First-principles data

According to r2SCAN+rVV10, Al₄NP₂Sb [P3m1, trigonal] (at the lattice parameters of Ga₄NP₂Sb) has a N(E) within ~0.2 eV of E_F of 0.083 states/eV per atom.
At the HISS level, C₂H₉N₄S₄P [Cc, monoclinic] shows a calculated electronic band gap of 4.4 eV.
At the GW (G₀W₀@r2SCAN) level, Ag₄Ge₂S₄TeSe [Cm, monoclinic] ((001) biaxial strain, ε = -1%) shows a calculated lowest direct bandgap of 1.323 eV.
According to PBEsol, GaCo₂Ir₂Fe₂Si [P4̄m2, tetragonal] (remark: doubtful) has a magnetocrystalline anisotropy energy (MAE, easy axis positive) of -0.010 meV atom⁻¹ and a magnetocrystalline anisotropy energy per unit volume (positive values favor an easy axis) of -0.133 MJ/m³.
According to N12-SX, W3Se2Te4 [P-6m2] has a calculated lowest direct bandgap of 0.683 eV.
According to PBEsol, Cu₃Fe [Cmcm, orthorhombic] has a formation energy of 0.2 eV per atom.
According to HSE06, Pt₃Ta [Fm3̄m, cubic] has a frequency of the lowest Γ-point optical mode (negative values denote imaginary frequencies) of 84.30 cm⁻¹.
According to PBEsol, Ti2Mo2C3 [R3m] (on the lattice of Ti2Cr2C3) has an average nearest-neighbour interatomic distance of 2.035 Å and a mean first-shell distance ⟨R⟩ for the Mo site of 2.073 Å.
At the r2SCAN+rVV10 level, CuSc2AlO5 [P3m1] shows a strong optical absorption onset E_onset at 10 μm⁻¹ of 3.573 eV, an optical reflectivity at a wavelength of 589 nm of 13.31 %, a refractive index at 589 nm of 2.131, an optical constant k at λ = 589 nm of 0.176, a refractive index at 193 nm of 2.807 and an optical constant k at λ = 193 nm of 0.876.
According to r²SCAN, Mn₂Pu [Fd3̄m, cubic] has a N(E) within ~0.2 eV of E_F of 2.302 states/eV per atom.
According to r²SCAN, La12Sn3Al [P4/mmm] has a theoretical density of 6.678 g/cm³, an average nearest-neighbour interatomic distance of 3.547 Å, a length of lattice vector a of 5.030 Å, a c-axis length of 20.15 Å and a mean bond length between the Sn site and its 12 nearest neighbours of 3.565 Å.
At the r²SCAN level, Ga₂CuPd₄Mn [P4/mmm, tetragonal] (at 6 GPa) shows a N(E) within ~0.4 eV of E_F of 0.347 states/eV per atom and a largest on-site spin moment of 3.905 Bohr magnetons.
According to PET-MAD-S 1.6 (machine-learned potential), Ni₆Ru₂Si₃Ge [Pm, monoclinic] ((100) biaxial strain, ε = -1%) has an E(ε) − E(0) of 1.359 meV atom⁻¹ and a mean in-plane stress σ_∥ (positive = tensile) of -1.826 GPa.
According to HSE06, BiLa [P4/mmm, tetragonal] (at the lattice parameters of LaSb) (remark: doubtful) has an average v_F of 2.718 10⁵ m/s.
At the MS2 level, WCa₃O₆ [Fm3̄m, cubic] (at 3 GPa) shows a calculated electronic band gap of 3.0 eV. As measured, WCa3O6 (P21/c) at ambient pressure has a band gap of 3.6 eV (powder, diffuse reflectance).
At the MACE-MPA-0 (machine-learned potential) level, RhCoZr₂ [Cmmm, orthorhombic] shows a VRH shear modulus G of 30.20 GPa, a VRH-averaged elastic modulus E of 84.48 GPa, a ν_H of 0.399, a polycrystalline longitudinal sound velocity of 4.644 km/s, a polycrystalline transverse sound velocity of 1.906 km/s and a θ_D from elastic constants of 248.8 K.
At the PBEsol level, K2NiF4-type SnBa₂O₄ (ε = +2% along [110], all other strain components zero) shows a strong optical absorption onset E_onset at 10 μm⁻¹ of 3.866 eV, an optical reflectivity at a wavelength of 589 nm of 14.46 %, a refractive index at 589 nm of 2.227, an optical constant k at λ = 589 nm of 0.000, a refractive index at 193 nm of 2.216 and an optical constant k at λ = 193 nm of 1.060.
At the HSE06 level, HgMg₂C₃N₆ [C2/m, monoclinic] shows a mean atomic volume of 12 Å³/atom.
According to PBEsol, Ni₂Fe₇ [P3̄m1, trigonal] ((0001) biaxial strain, ε = +2.4%) has a N(E) within ~0.2 eV of E_F of 1.104 states/eV per atom, a DOS spin polarization near E_F of -67.45 %, a largest on-site spin moment of 2.647 Bohr magnetons, a magnetocrystalline anisotropy energy (MAE, easy axis positive) of -0.030 meV atom⁻¹, a magnetocrystalline anisotropy energy per unit volume (positive values favor an easy axis) of -0.425 MJ/m³ and an orbital moment m_orb of the most strongly magnetic element of 0.049 Bohr magnetons.
According to PBEsol, Pd₂Co₃Ni₂ [C2/m, monoclinic] has a N(E) within ~0.2 eV of E_F of 1.061 states/eV per atom, a DOS spin polarization near E_F of -74.68 % and a largest on-site spin moment of 1.850 Bohr magnetons.
According to SevenNet-0 (machine-learned potential), Ni₂Mn [P2₁/m, monoclinic] has a formation energy of -0.1 eV per atom.
According to r²SCAN, PbZrMg₂O₆ [R3, rhombohedral] has a m_e* of 0.59 m_e.
At the PBEsol level, MnNi3 [I4/mmm] shows a N(E) within ~0.2 eV of E_F of 1.322 states/eV per atom, a DOS spin polarization near E_F of 11.19 % and a largest on-site spin moment of 2.973 Bohr magnetons. Measurements on MnNi3 (Pm-3m) find an ordered moment of 3.18 μB (powder, for Mn, ordered, W = 0.905, neutron diffraction).
At the OFR2 level, NpBr₄ [I4₁/amd, tetragonal] ((100) biaxial strain, ε = +2.25%) shows a calculated electronic band gap of 0.2 eV.